Computed values

Q: What does DFT (r2SCAN) give for WSb2O7 (Pc)?
A: The V/N is 12.7 Å3/atom.

Task: estimate the r²SCAN+rVV10 result for monoclinic RbAsSe2 (No. 14).
Answer: V/N 34.0 Å3/atom
As measured, RbAsSe2 (C2/c) has a volume of 32.94 Å³/atom (diffraction).

Task: estimate the rev-vdW-DF2 result for β-BiI (C2/m).
Answer: V/N 40.6 Å3/atom
In the lab, it shows a volume of 39.78 Å³/atom (diffraction).

Q: What does DFT (r2SCAN) give for orthorhombic SrPdGe2 (No. 63)?
A: The V/N is 21.7 Å3/atom.

Q: What does r²SCAN+rVV10 give for Pb2SnCl6 (Pnma)?
A: The V/N is 25.8 Å3/atom.

Q: What does DFT (r2SCAN) give for tetragonal InSn2I5 (No. 140)?
A: The V/N is 38.9 Å3/atom.

Task: estimate the DFT (r2SCAN) result for LuOI (P4/nmm).
Answer: V/N 23.6 Å3/atom
In the lab, LuOI (P4/nmm) shows a volume of 22.80 Å³/atom (293 K, diffraction).

Q: What does r²SCAN+rVV10 give for tetragonal Ba3La8CdSe16 (No. 81)?
A: The V/N is 27.8 Å3/atom.